Calculated properties

With DFT-r2SCAN, we obtain for cubic Ag3PO4 ([001] axis strained uniaxially by -1.6%) an atomic volume of 13.6 Å³ per atom. Experiment gives unstrained Ag3PO4 (P-43n) a volume of 13.68 Å³/atom (diffraction).